Computed values

Crystal	Space group	Theory	Average volume per atom [Å^3/atom]	measured
CdBa2Li6	P4/mmm, #123	r²SCAN	30.4	-
Tc2Pt2B	P3m1	r2SCANh	13.0	-
Sn2SeS	P4/mmm	r2SCAN+rVV10	25.5	-
C49-titanium disilicide	-	r²SCAN	14.2	TiSi2 (Fddd): volume 14.14 Å³/atom (diffraction)